Q: What does DFT-HSE06 give for cubic AlP?
A: The computed minimum direct band gap is 4.16 eV.
Measurements on it find a smallest direct gap of 3.62 eV (experimental value from Madelung's handbook).

Task: estimate the DFT-HSE06 result for Mg27Te16Se7S4 (space group No. 216).
Answer: computed minimum direct band gap 1.59 eV

Q: What does DFT-HSE06 give for AgBeAlTe3 (space group C2221)?
A: The computed minimum direct band gap is 2.46 eV.

Task: estimate the DFT-HSE06 result for BaSr3Te2Se2 (space group No. 129).
Answer: computed minimum direct band gap 2.20 eV and computed electronic band gap Eg with SOC included 1.90 eV

Task: estimate the r²SCAN+U+rVV10 result for Mn2Ti2F15 (space group No. 4).
Answer: computed minimum direct band gap 1.63 eV

Q: What does DFT-HSE06 give for In3GaO6 (space group Ia-3)?
A: The computed minimum direct band gap is 2.83 eV and the computed electronic band gap Eg with SOC included is 2.75 eV.

Q: What does r²SCAN+rVV10 give for Cs2Cd3S4 (space group No. 68)?
A: The computed minimum direct band gap is 2.52 eV.

Q: What does DFT-HSE06 give for Al3BC3 (space group No. 165)?
A: The computed minimum direct band gap is 3.14 eV.

Task: estimate the r²SCANh result for Li6InN3 (space group P-1).
Answer: computed minimum direct band gap 2.51 eV, D_calc 3.43 g/cm³ and formation energy with respect to competing phases 30 meV atom⁻¹

Q: What does DFT-HSE06 give for SiO2 (space group No. 10)?
A: The computed minimum direct band gap is 7.42 eV.
As measured, SiO2 (P42/mnm) has an optical gap of 8.75 eV (single crystal, 290 K, optical absorption threshold).

Q: What does DFT-r2SCAN give for ThCl4 (space group No. 141)?
A: The computed minimum direct band gap is 4.21 eV.

Task: estimate the DFT-HSE06 result for Li2MgCl4 (space group No. 74).
Answer: computed minimum direct band gap 6.93 eV

Task: estimate the DFT-HSE06 result for Rb15Sc7Ir8O30 (space group No. 12).
Answer: computed minimum direct band gap 3.34 eV, computed electronic band gap Eg with SOC included 3.31 eV, D_calc 7.09 g/cm³ and formation energy with respect to competing phases 81 meV atom⁻¹

Task: estimate the DFT-HSE06 result for Rb2Hg2PdI8 (space group No. 12).
Answer: computed minimum direct band gap 2.22 eV

Task: estimate the DFT-HSE06 result for GaAlN2 (space group No. 26).
Answer: computed minimum direct band gap 4.42 eV

Q: What does DFT-HSE06 give for Li4Ca4Sb3As (space group Pm)?
A: The computed minimum direct band gap is 1.36 eV and the computed electronic band gap Eg with SOC included is 1.21 eV.

Task: estimate the DFT-HSE06 result for RbCu3Te2 (space group No. 164).
Answer: computed minimum direct band gap 2.16 eV and computed electronic band gap Eg with SOC included 1.94 eV

Task: estimate the DFT-HSE06 result for CsLa3Hf4Sb2Te2O24 (space group No. 147).
Answer: computed minimum direct band gap 4.95 eV

Q: What does HSE06+D3 give for Cs3Mg2ZnAs3 (space group No. 59)?
A: The computed minimum direct band gap is 1.47 eV, the computed electronic band gap Eg with SOC included is 1.30 eV, the D_calc is 4.92 g/cm³ and the formation energy with respect to competing phases is -1 meV atom⁻¹.

Q: What does r²SCAN+rVV10 give for In2TeSe4 (space group C2/m)?
A: The computed minimum direct band gap is 1.35 eV.

Task: estimate the DFT-r2SCAN result for PdTaO4 (space group Cmmm).
Answer: computed minimum direct band gap 0.66 eV

Task: estimate the DFT-r2SCAN result for V2O3 (space group No. 13).
Answer: computed minimum direct band gap 0.44 eV
In the lab, V2O3 (C2/c) shows a band gap of 0.6 eV (at an unstated temperature).

Q: What does DFT-HSE06 give for Li6YN3 (space group No. 12)?
A: The computed minimum direct band gap is 2.88 eV, the computed electronic band gap Eg with SOC included is 2.88 eV, the D_calc is 2.76 g/cm³ and the formation energy with respect to competing phases is 41 meV atom⁻¹.

Task: estimate the DFT-HSE06 result for B4AsP3 (space group No. 186).
Answer: computed minimum direct band gap 1.58 eV and computed electronic band gap Eg with SOC included 1.54 eV